Simulation summary

## hexagonal ordered Ta0.4Nb0.6C [No. 187]
DFT (PBEsol) results
volume: 11.3 Å³/atom

## hexagonal Al2O6PbZn [No. 187]
DFT (PBE) results
volume: 11.9 Å³/atom

## monoclinic C2Ge2PbSi3 [No. 6]
PET-OMat-S (machine-learned potential) results
volume: 17.0 Å³/atom

## orthorhombic F4K2OTe [No. 63]
PET-OMAD-S (machine-learned potential) results
volume: 18.4 Å³/atom
measured: volume = 17.95 Å³/atom (diffraction)

## orthorhombic Au2N3PRb2Zr2 [No. 42]
PET-OMAD-S (machine-learned potential) results
volume: 24.9 Å³/atom

## cubic AsTe [No. 225], -1% isotropic strain within the (001) plane
revTPSS results
volume: 24.9 Å³/atom

## trigonal Mo3S3Se5W [No. 156]
PBE+D3(BJ) results
volume: 18.8 Å³/atom

## beta-tin Ge
GFN1-xTB (tight binding) results
volume: 19.2 Å³/atom
measured: Ge (Fd-3m): volume = 22.63 Å³/atom (298 K, diffraction)

## orthorhombic Si4TiW [No. 38]
PET-MAD-S 1.6 (machine-learned potential) results
volume: 13.8 Å³/atom

## orthorhombic Al2NbO8Ta [No. 44]
PET-OMat-S (machine-learned potential) results
volume: 10.7 Å³/atom

## trigonal AlGaInN3 [No. 156], -0.75% isotropic strain within the (0001) plane
DFT (PBE) results
volume: 12.6 Å³/atom

## tetragonal ordered W0.75Mo0.25O3 [No. 75], -0.5% isotropic strain within the (001) plane
PET-OMAD-S (machine-learned potential) results
volume: 13.5 Å³/atom

## Zn10SSe8Te [Cm], -2% biaxial strain in the (001) plane
DFT (PBEsol) results
volume: 22.0 Å³/atom

## L12 Pd3Y
AM05 results
volume: 16.7 Å³/atom
measured: volume = 16.74 Å³/atom (diffraction)

## cubic GeTi [No. 216]
DFT (PBE) results
volume: 24.9 Å³/atom

## trigonal HfSSe3Ta [No. 156]
r2SCAN+rVV10 results
volume: 23.0 Å³/atom